r²SCAN gives CuMg2GaSe4 (space group I-42m) (at 300 K) a lattice thermal conductivity (a) of 5.9 W/(m K), a lattice thermal conductivity (b) of 5.9 W/(m K) and a lattice thermal conductivity (c) of 5.5 W/(m K).

r²SCAN gives CuBiO₃ (space group P2₁/c) (at 300 K) a lattice thermal conductivity (a) of 3.3 W/(m K), a lattice thermal conductivity (b) of 4.4 W/(m K) and a lattice thermal conductivity (c) of 1.9 W/(m K).

r²SCAN gives Ho₂SiO₄Se (space group Pbcm) (at 600 K) a lattice thermal conductivity of 1.6 W/(m K), an isotopically pure lattice thermal conductivity of 1.6 W/(m K), a lattice thermal conductivity in 100 nm grains of 1.4 W/(m K), a lattice thermal diffusivity of 0.59 mm²/s, an isochoric heat capacity of 2.74 MJ/(m³ K) and a heat capacity weighted anharmonic linewidth percent of frequency of 3.7.

r²SCAN+U+rVV10 gives VCl₃ (space group P1̄) (at 300 K) a lattice thermal conductivity (a) of 6.0 W/(m K), a lattice thermal conductivity (b) of 5.7 W/(m K) and a lattice thermal conductivity (c) of 2.2 W/(m K).

r²SCAN gives Ba2CuGaS4 (space group P21/m) (at 300 K) a lattice thermal conductivity (a) of 0.71 W/(m K), a lattice thermal conductivity (b) of 0.74 W/(m K) and a lattice thermal conductivity (c) of 1.0 W/(m K).

r²SCAN gives TiZrCuO₅ (space group P2₁2₁2₁) (at 300 K) a lattice thermal conductivity of 3.5 W/(m K), an isotopically pure lattice thermal conductivity of 3.5 W/(m K), a lattice thermal conductivity in 100 nm grains of 2.7 W/(m K), a lattice thermal diffusivity of 1.2 mm²/s, an isochoric heat capacity of 2.83 MJ/(m³ K) and a heat capacity weighted anharmonic linewidth percent of frequency of 3.1.

r²SCAN predicts that Al₂CaSe₂S₂ (space group Cccm) (at 300 K) has a lattice thermal conductivity (a) of 3.4 W/(m K), a lattice thermal conductivity (b) of 1.4 W/(m K) and a lattice thermal conductivity (c) of 1.1 W/(m K).

r²SCAN predicts that K2ThTeO6 (space group Fm-3m) (at 600 K) has a lattice thermal conductivity of 2.9 W/(m K), an isotopically pure lattice thermal conductivity of 2.9 W/(m K), a lattice thermal conductivity in 100 nm grains of 2.5 W/(m K), a lattice thermal diffusivity of 1.1 mm²/s, an isochoric heat capacity of 2.60 MJ/(m³ K) and a heat capacity weighted anharmonic linewidth percent of frequency of 4.7.

r²SCAN gives Ca2Mn2O2SeS (space group Cm) (at 300 K) a lattice thermal conductivity (a) of 3.5 W/(m K), a lattice thermal conductivity (b) of 5.0 W/(m K) and a lattice thermal conductivity (c) of 3.2 W/(m K).

r²SCAN gives ordered Hf₀.₅Ti₀.₅O₂ (space group P1̄) (at 300 K) a lattice thermal conductivity of 5.4 W/(m K), an isotopically pure lattice thermal conductivity of 5.4 W/(m K), a lattice thermal conductivity in 100 nm grains of 4.0 W/(m K), a lattice thermal diffusivity of 1.9 mm²/s, an isochoric heat capacity of 2.83 MJ/(m³ K) and a heat capacity weighted anharmonic linewidth percent of frequency of 2.3.

r²SCAN gives Zn₃SeS₂ (space group Cc) (at 300 K) a lattice thermal conductivity of 18 W/(m K), an isotopically pure lattice thermal conductivity of 19 W/(m K), a lattice thermal conductivity in 100 nm grains of 6.3 W/(m K), a lattice thermal diffusivity of 9.7 mm²/s, an isochoric heat capacity of 1.85 MJ/(m³ K) and a heat capacity weighted anharmonic linewidth percent of frequency of 1.5.

r²SCAN+rVV10 gives Al₂Cu₂Te₃Se (space group C2) (at 600 K) a lattice thermal conductivity of 3.7 W/(m K), an isotopically pure lattice thermal conductivity of 3.7 W/(m K), a lattice thermal conductivity in 100 nm grains of 2.1 W/(m K), a lattice thermal diffusivity of 2.3 mm²/s, an isochoric heat capacity of 1.59 MJ/(m³ K) and a heat capacity weighted anharmonic linewidth percent of frequency of 4.3.

r²SCAN gives HfBaS₃ (space group Pnma) (at 300 K) a lattice thermal conductivity (a) of 1.9 W/(m K), a lattice thermal conductivity (b) of 1.9 W/(m K) and a lattice thermal conductivity (c) of 1.7 W/(m K).

r²SCAN gives Hf2Si (space group I4/mcm) (at 600 K) (remark: metallic, and in good metals electrons carry most of the heat; by r2SCAN, their part is 32 W/(m K) at 300 K; the lattice part leaves out scattering by electrons, so may be too high) a lattice thermal conductivity of 21 W/(m K), an isotopically pure lattice thermal conductivity of 22 W/(m K), a lattice thermal conductivity in 100 nm grains of 11 W/(m K), a lattice thermal diffusivity of 9.4 mm²/s, an isochoric heat capacity of 2.19 MJ/(m³ K) and a heat capacity weighted anharmonic linewidth percent of frequency of 0.50.

r²SCAN predicts that ScYSi₂O₇ (space group C2) (at 300 K) has a lattice thermal conductivity (a) of 7.9 W/(m K), a lattice thermal conductivity (b) of 6.2 W/(m K) and a lattice thermal conductivity (c) of 7.7 W/(m K).

r²SCAN+U gives Ca3CoScO6 (space group R-3c) (at 600 K) a lattice thermal conductivity (a) of 3.4 W/(m K), a lattice thermal conductivity (b) of 3.4 W/(m K) and a lattice thermal conductivity (c) of 7.1 W/(m K).

r²SCAN gives ordered In₀.₅Al₀.₅F₃ (space group R3̄) (at 300 K) a lattice thermal conductivity (a) of 5.4 W/(m K), a lattice thermal conductivity (b) of 5.4 W/(m K) and a lattice thermal conductivity (c) of 7.8 W/(m K).

r²SCAN predicts that anatase HfO₂ (at 600 K) has a lattice thermal conductivity (a) of 9.0 W/(m K), a lattice thermal conductivity (b) of 9.0 W/(m K) and a lattice thermal conductivity (c) of 4.0 W/(m K).

r²SCAN+rVV10 gives In₂Se₃ (space group R3̄c) (at 600 K) a lattice thermal conductivity of 1.1 W/(m K), an isotopically pure lattice thermal conductivity of 1.1 W/(m K), a lattice thermal conductivity in 100 nm grains of 0.93 W/(m K), a lattice thermal diffusivity of 0.69 mm²/s, an isochoric heat capacity of 1.61 MJ/(m³ K) and a heat capacity weighted anharmonic linewidth percent of frequency of 7.1.

r²SCAN predicts that Na2PtO2 (space group Immm) (at 300 K) has a lattice thermal conductivity of 21 W/(m K), an isotopically pure lattice thermal conductivity of 21 W/(m K), a lattice thermal conductivity in 100 nm grains of 14 W/(m K), a lattice thermal diffusivity of 8.4 mm²/s, an isochoric heat capacity of 2.54 MJ/(m³ K) and a heat capacity weighted anharmonic linewidth percent of frequency of 1.4.

r²SCAN predicts that SrBa₂O₃ (space group P3̄m1) (at 300 K) has a lattice thermal conductivity (a) of 3.0 W/(m K), a lattice thermal conductivity (b) of 3.0 W/(m K) and a lattice thermal conductivity (c) of 3.0 W/(m K).

r²SCAN predicts that MnMgBaS₃ (space group Cmcm) (at 300 K) has a lattice thermal conductivity (a) of 2.0 W/(m K), a lattice thermal conductivity (b) of 1.5 W/(m K) and a lattice thermal conductivity (c) of 1.3 W/(m K).

r²SCAN+rVV10 gives 1T-Gd₂CCl₂ (at 300 K) a lattice thermal conductivity (a) of 8.3 W/(m K), a lattice thermal conductivity (b) of 8.3 W/(m K) and a lattice thermal conductivity (c) of 1.4 W/(m K).

r²SCAN predicts that GaSrLiN₂ (space group C2/m) (at 300 K) has a lattice thermal conductivity of 2.8 W/(m K), an isotopically pure lattice thermal conductivity of 2.8 W/(m K), a lattice thermal conductivity in 100 nm grains of 2.0 W/(m K), a lattice thermal diffusivity of 1.1 mm²/s, an isochoric heat capacity of 2.51 MJ/(m³ K) and a heat capacity weighted anharmonic linewidth percent of frequency of 2.4.

r²SCAN gives NbBO4 (space group I41/amd) (at 600 K) a lattice thermal conductivity of 16 W/(m K), an isotopically pure lattice thermal conductivity of 16 W/(m K), a lattice thermal conductivity in 100 nm grains of 11 W/(m K), a lattice thermal diffusivity of 4.1 mm²/s, an isochoric heat capacity of 3.98 MJ/(m³ K) and a heat capacity weighted anharmonic linewidth percent of frequency of 1.6.

In experiments on Ca0.4Sr0.4Ba0.2F2 (alloy, Fm-3m), the thermal conductivity is 1.8 W/(m K) (300 K, absolute steady-state longitudinal heat flow). r²SCAN gives BaSr2Ca2F10 (space group I4/mmm) (at 300 K) a lattice thermal conductivity of 3.6 W/(m K), an isotopically pure lattice thermal conductivity of 3.6 W/(m K), a lattice thermal conductivity in 100 nm grains of 2.9 W/(m K), a lattice thermal diffusivity of 1.5 mm²/s, an isochoric heat capacity of 2.38 MJ/(m³ K) and a heat capacity weighted anharmonic linewidth percent of frequency of 4.1.

r²SCAN gives Y2O(CN2)2 (space group C2/c) (at 600 K) a lattice thermal conductivity (a) of 2.2 W/(m K), a lattice thermal conductivity (b) of 2.3 W/(m K) and a lattice thermal conductivity (c) of 2.8 W/(m K).

r²SCAN predicts that GaMnY₃S₇ (space group P6₃) (at 600 K) has a lattice thermal conductivity of 1.1 W/(m K), an isotopically pure lattice thermal conductivity of 1.1 W/(m K), a lattice thermal conductivity in 100 nm grains of 0.95 W/(m K), a lattice thermal diffusivity of 0.56 mm²/s, an isochoric heat capacity of 1.94 MJ/(m³ K) and a heat capacity weighted anharmonic linewidth percent of frequency of 5.2.

r²SCAN+U gives CrScTeO₆ (space group P3̄1c) (at 600 K) a lattice thermal conductivity (a) of 7.2 W/(m K), a lattice thermal conductivity (b) of 7.2 W/(m K) and a lattice thermal conductivity (c) of 5.2 W/(m K).

r²SCAN predicts that ordered ZnTe₀.₅S₀.₅ (space group P4̄m2) (at 300 K) has a lattice thermal conductivity (a) of 14 W/(m K), a lattice thermal conductivity (b) of 14 W/(m K) and a lattice thermal conductivity (c) of 11 W/(m K).

r²SCAN predicts that SrZn2N2 (space group P-3m1) (at 600 K) has a lattice thermal conductivity (a) of 3.9 W/(m K), a lattice thermal conductivity (b) of 3.9 W/(m K) and a lattice thermal conductivity (c) of 4.2 W/(m K).

r²SCAN+U predicts that MgV₂O₁₀P₂ (space group C2/m) (at 300 K) has a lattice thermal conductivity of 8.1 W/(m K), an isotopically pure lattice thermal conductivity of 8.1 W/(m K), a lattice thermal conductivity in 100 nm grains of 5.6 W/(m K), a lattice thermal diffusivity of 3.5 mm²/s, an isochoric heat capacity of 2.30 MJ/(m³ K) and a heat capacity weighted anharmonic linewidth percent of frequency of 1.4.